DFT results

formula & space group & system & functional & remark & result & experimental value \\
\hline
YbCrMnBi2 & P3m1, No. 156 & +3% biaxial strain in the (0001) plane & SCAN & 4f moments left out & magnetization M 0.12 μ_B/atom & - \\
HfMo2CN2 & P3m1, No. 156 & - & DFT-PBEsol & - & volume 10.5 Å³ per atom & - \\
wurtzite ZnS & - & +1.5% biaxial strain in the (10-10) plane & PBEsol+D3 & - & volume 19.0 Å³ per atom & unstrained ZnS (P63mc): volume 19.81 Å³/atom (diffraction) \\
Ca2CuSbO4 & P4/mmm, No. 123 & at 20 GPa & DFT-PBE & - & a 4.043 Å; unit cell dimension c 5.780 Å; density ρ 5.790 g/cm^3; ⟨dNN⟩ 2.122 Å; minimum distance from Sb to its nearest neighbors 2.022 Å; largest Sb–ligand distance in the first coordination shell 2.022 Å & - \\
CuCo4AlSe8 & F-43m & - & DFT-PBEsol & doubtful: the gap is so narrow that the bands may be inverted & conduction-band effective mass 0.39 mₑ & - \\
AuGaSeTe & P-6m2, No. 187 & at 1 GPa & PBE+D3(BJ) & - & volume 27.1 Å³ per atom & - \\
LiBiTi2O6 & R3, No. 146 & +2% biaxial strain in the (0001) plane, other dimensions held & DFT-r2SCAN & - & ⟨dNN⟩ 1.929 Å; largest Bi–ligand distance in the first coordination shell 2.481 Å & - \\
2H-SnS2 & - & - & MACE-MPA-0+D3(BJ) (machine-learned potential) & - & volume 22.2 Å³ per atom & - \\
Be12Cr & I4/mmm & - & PET-OMat-S (machine-learned potential) & - & volume 8.2 Å³ per atom & - \\
CuAlTe2 & P3m1 & - & DFT (LDA) & without LO-TO splitting & highest Γ-point phonon frequency 359 1/cm & - \\
CoFe & Cmmm & - & DFT-PBEsol & - & volume 10.9 Å³ per atom & CoFe (Pm-3m): volume 11.66 Å³/atom (diffraction) \\
KTlCl2 & P-3m1, No. 164 & - & PBE0@PBE & - & theoretical smallest valence-to-conduction band gap at the same k-point 5.347 eV & - \\
protoenstatite (MgSiO3) & - & - & WC & - & theoretical smallest valence-to-conduction band gap at the same k-point 4.864 eV & MgSiO3 (enstatite, Pbca): band gap 8.8 eV (300 K, normal-incidence specular reflectance) \\
InAl3As4 & Cm & -2% uniaxial strain along [001] & DFT-HSE06 & - & theoretical smallest valence-to-conduction band gap at the same k-point 2.102 eV & - \\
Mg4Zn3O7 & R-3m, No. 166 & - & DFT-PBE & - & formation energy per atom -2.11 eV atom⁻¹ & - \\
NaLi2CuO2 & I4mm, No. 107 & -3% biaxial strain in the (001) plane & DFT-PBEsol & - & ε⊥ (normal to the (001) plane) 2.183 % & - \\
Ga3Al2As4P & R3m & - & r2SCAN+D4 & - & conduction-band effective mass 0.13 mₑ & - \\
GeSSe & - & 2D sheet, on the lattice of SnSSe & DFT-PBE & - & lowest optical-branch frequency at the BZ center (negative for an imaginary mode) 113.3 1/cm & - \\
ordered MnS0.5Se0.5 & P2_1/m, No. 11 & on the lattice of Fe2SSe & DFT-PBE & - & mean density of states in a window of roughly ±0.4 eV centred on EF 0.414 states/eV per atom; highest spin magnetic moment among all atomic sites 3.624 Bohr magnetons & - \\
zinc-blende BP & F-43m & -3% biaxial strain in the (111) plane & GW (G0W0 from PBE) & - & theoretical smallest valence-to-conduction band gap at the same k-point 3.765 eV & BP (F-43m): smallest direct gap 4.25 eV (film, photo- and electroreflectance) \\
Mo3ReS5Se3 & Cm, No. 8 & +2.4% biaxial strain in the (100) plane, other dimensions held & PBE+D3(BJ) & - & ⟨dNN⟩ 2.435 Å; minimum distance from Mo to its nearest neighbors 2.405 Å; largest Mo–ligand distance in the first coordination shell 2.577 Å & - \\
GeS & - & sheet & WC & doubtful & mh* (harmonic average over directions) 0.774 mₑ & - \\
InGa2AlP4 & Cm, No. 8 & -1% biaxial strain in the (010) plane & PET-MAD-S 1.6 (machine-learned potential) & - & volume 21.3 Å³ per atom & - \\
CrNiAs & P-62m, No. 189 & - & DFT-PBE & - & magnetization M 1.00 μ_B/atom & net moment 0.37 μB/atom (at 4.2 K, from magnetisation, by an Arrott plot, on a polycrystal) \\
anti-PbCl2-type Rb2S & - & - & DFT-PBE & - & formation energy per atom -1.01 eV atom⁻¹ & Rb2S (Fm-3m): formation enthalpy -361 kJ/mol, or -1.25 eV/atom (298 K) \\
Cd2AsCl & P3m1, No. 156 & +2% uniaxial strain along [0001] & PW91 & - & strain energy per atom 0.819 meV per atom; uniaxial stress σ (positive in tension) 0.432 GPa & - \\
Ta2Nb2Si3Ge & Pm, No. 6 & +0.75% biaxial strain in the (001) plane & DFT (LDA) & - & mean density of states in a window of roughly ±0.2 eV centred on EF 0.427 states/eV per atom & - \\
CsCl-type AlRu & - & - & DFT-PBE & - & mean density of states in a window of roughly ±0.2 eV centred on EF 0.813 states/eV per atom; average Fermi velocity 5.455 10⁵ m/s & - \\
WN & P6_3mc, No. 186 & +2% biaxial strain in the (0001) plane & DFT-PBEsol & - & mean density of states in a window of roughly ±0.2 eV centred on EF 0.722 states/eV per atom; average Fermi velocity 3.699 10⁵ m/s; strain energy per atom 12.28 meV per atom; mean in-plane stress (negative in compression) 8.277 GPa & - \\
TaSiC2 & R3m & -1.6% uniaxial strain along [1-100] & DFT-r2SCAN & - & volume 12.2 Å³ per atom & - \\
Cs2NaCoF6 & R-3m, No. 166 & +1% biaxial strain in the (0001) plane, other dimensions held & r2SCAN+rVV10 & - & magnetization M 0.40 μ_B/atom & - \\
Sn4PbGe3 & Pm, No. 6 & - & MACE-MPA-0 (machine-learned potential) & - & bulk modulus K 36 GPa & - \\